Crystal; Symmetry; Case; Theory; Remark; Result; experiment
TaCdAg; P4/nmm; -; r²SCAN; -; "density of states within about 0.2 eV of the Fermi level 0.596 states/eV per atom; Drude plasma energy (mean over directions) 4.948 eV; Drude plasma energy (in the basal plane) 5.647 eV; Drude plasma energy (along c) 3.107 eV; resistivity times mean free path, ρλ (mean over directions) 12.62 10⁻¹⁶ Ω m²; resistivity times mean free path, ρλ (in the basal plane) 9.767 10⁻¹⁶ Ω m²"; -
Sc3Pd2Zn3; P-62m; -; rev-vdW-DF2; -; density of states within about 0.2 eV of the Fermi level 0.654 states/eV per atom; -
Ca3ZnAl3Ga2; P-62m; -; HSEsol; -; density of states within about 0.2 eV of the Fermi level 0.314 states/eV per atom; -
InCu3O2; R-3m; at a pressure of 15 GPa; r²SCAN; -; "density of states within about 0.2 eV of the Fermi level 0.134 states/eV per atom; Drude plasma energy (mean over directions) 2.865 eV; Drude plasma energy (in the basal plane) 3.207 eV; Drude plasma energy (along c) 2.014 eV; resistivity times mean free path, ρλ (mean over directions) 36.52 10⁻¹⁶ Ω m²; resistivity times mean free path, ρλ (in the basal plane) 29.97 10⁻¹⁶ Ω m²"; -
W2SiGe3; C2; in the Ti2SiGe3 lattice; vdW-DF3-opt2; -; density of states within about 0.2 eV of the Fermi level 0.394 states/eV per atom; -
Ta2V3Cu; R-3m; -; GGA-PBEsol; -; "density of states within about 0.2 eV of the Fermi level 1.192 states/eV per atom; shear modulus (Hill average) 81.93 GPa; Young's modulus (Hill average) 217.3 GPa; elastic constant C11 303.8 GPa; elastic constant C12 158.8 GPa; elastic constant C13 144.8 GPa"; -
ScHf5; P-62m; -; vdW-DF; -; density of states within about 0.2 eV of the Fermi level 0.691 states/eV per atom; -
D03 Fe3Si; -; uniaxially strained by -1.2% along [110]; GGA-PBEsol; -; "density of states within about 0.2 eV of the Fermi level 0.915 states/eV per atom; mean Fermi velocity 2.019 10⁵ m/s; spin polarisation near the Fermi level 15.49 %; largest spin moment on one atom 2.476 μB; energy relative to the unstrained cell 1.530 meV/atom; uniaxial stress, positive in tension -3.647 GPa"; unstrained Fe3Si (Fm-3m): ordered moment = 1.2 μB (for Fe)
ScHfZr3; Cm; biaxial ε_∥ = +2.4%, (001) plane; r²SCAN+rVV10+SOC; -; density of states within about 0.2 eV of the Fermi level 1.453 states/eV per atom; -
V5RuGa2; P-4m2; -; WC; -; density of states within about 0.2 eV of the Fermi level 1.117 states/eV per atom; -
Sc3Ni2Zn; P4/mmm; -; r²SCAN-L; -; density of states within about 0.2 eV of the Fermi level 0.654 states/eV per atom; -
Au3Cu; P63/mmc; -; r²SCAN+rVV10; -; density of states within about 0.2 eV of the Fermi level 0.282 states/eV per atom; -
VMnIrPt; Pmmm; -; WC; doubtful; "density of states within about 0.2 eV of the Fermi level 0.636 states/eV per atom; mean Fermi velocity 4.144 10⁵ m/s; spin polarisation near the Fermi level -21.20 %; largest spin moment on one atom 2.168 μB"; -
LaSi3; Pmmn; -; vdW-DF-C09; -; density of states within about 0.2 eV of the Fermi level 0.474 states/eV per atom; -
InAu2Bi; Pmmn; -; AM05; -; density of states within about 0.2 eV of the Fermi level 0.391 states/eV per atom; -
TaPdAl; I4mm; -; r²SCAN+D3(BJ); -; "density of states within about 0.2 eV of the Fermi level 0.319 states/eV per atom; mean Fermi velocity 5.114 10⁵ m/s; Drude plasma energy (mean over directions) 4.178 eV; Drude plasma energy (in the basal plane) 4.370 eV; Drude plasma energy (along c) 3.766 eV; resistivity times mean free path, ρλ (mean over directions) 16.14 10⁻¹⁶ Ω m²"; -
Mg4PtAgGe2; P-6m2; -; optB86b-vdW; -; density of states within about 0.2 eV of the Fermi level 0.362 states/eV per atom; -
orthorhombic RuB2; -; -; vdW-DF-cx; -; density of states within about 0.2 eV of the Fermi level 0.216 states/eV per atom; -
WMoRu2; P4/mmm; -; r²SCAN; -; "density of states within about 0.2 eV of the Fermi level 0.988 states/eV per atom; mean Fermi velocity 5.367 10⁵ m/s; shear modulus (Hill average) 121.1 GPa; Young's modulus (Hill average) 321.7 GPa; elastic constant C11 524.5 GPa; elastic constant C12 140.9 GPa"; -
MgFePt2; P4/mmm; -; DFT-LDA; -; "density of states within about 0.2 eV of the Fermi level 0.533 states/eV per atom; mean Fermi velocity 4.895 10⁵ m/s; spin polarisation near the Fermi level -43.10 %; largest spin moment on one atom 2.952 μB"; -
Ni3InSn2; P6/mmm; biaxial ε_∥ = +1.5%, (0001) plane; GGA-PBEsol; -; "density of states within about 0.2 eV of the Fermi level 0.370 states/eV per atom; energy relative to the unstrained cell 5.897 meV/atom; mean in-plane stress, positive in tension 3.577 GPa"; -
cubic BaFeO3; Pm-3m; -; LAK; -; "density of states within about 0.2 eV of the Fermi level 0.184 states/eV per atom; spin polarisation near the Fermi level 39.34 %; largest spin moment on one atom 3.617 μB"; -
TiHfTaSe6; P3m1; -; LDA (VWN); -; density of states within about 0.2 eV of the Fermi level 0.386 states/eV per atom; -
Li2AgSn; F-43m; -; r²SCAN; -; "density of states within about 0.2 eV of the Fermi level 0.259 states/eV per atom; mean Fermi velocity 10.36 10⁵ m/s"; -
Pd2CuSn4; R-3m; biaxial ε_∥ = +1.6%, (10-10) plane; r²SCAN; -; "density of states within about 0.2 eV of the Fermi level 0.360 states/eV per atom; energy relative to the unstrained cell 3.645 meV/atom; mean in-plane stress, positive in tension 1.774 GPa"; -
Au4ZnGe2; P4/mmm; in the Rh4ZnGe2 lattice; vdW-DF3-opt2; -; density of states within about 0.2 eV of the Fermi level 0.268 states/eV per atom; -
CoAg2SnTe4; I-42m; -; PBEsol+SOC; not the ground state; "density of states within about 0.2 eV of the Fermi level 0.566 states/eV per atom; largest spin moment on one atom 1.903 μB; largest orbital moment on one atom, in size 0.181 μB"; -
WHfS3Se; P3m1; -; vdW-DF-cx; -; density of states within about 0.2 eV of the Fermi level 0.247 states/eV per atom; -
Sn2SiC; P3m1; uniaxially strained by +2% along [0001]; rSCAN; -; "density of states within about 0.2 eV of the Fermi level 0.174 states/eV per atom; mean Fermi velocity 3.623 10⁵ m/s"; -
SrTiPt2Ga; I-4m2; -; r²SCAN; -; density of states within about 0.2 eV of the Fermi level 0.930 states/eV per atom; -
Hf2ZrRh; P4/mmm; uniaxially strained by -0.8% along [110]; r²SCAN; -; "density of states within about 0.2 eV of the Fermi level 0.867 states/eV per atom; mean Fermi velocity 3.624 10⁵ m/s; energy relative to the unstrained cell 0.504 meV/atom; uniaxial stress, positive in tension -1.034 GPa"; -
CaLaIrGa; Amm2; -; BLYP; -; "density of states within about 0.2 eV of the Fermi level 0.782 states/eV per atom; mean Fermi velocity 3.154 10⁵ m/s"; -